First-principles data

PET-OMAD-S (machine-learned potential) run on CsCl-type ScAg finished: atomic volume = 19.3 Å³ per atom; vs measured: volume 19.86 Å³/atom (diffraction)
GGA-PBE run on trigonal Co₂RhAl₃ (space group P3̄m1) finished: enthalpy of mixing ΔH_mix from the Pm3̄m end members CoAl and RhAl = 22.50 meV atom⁻¹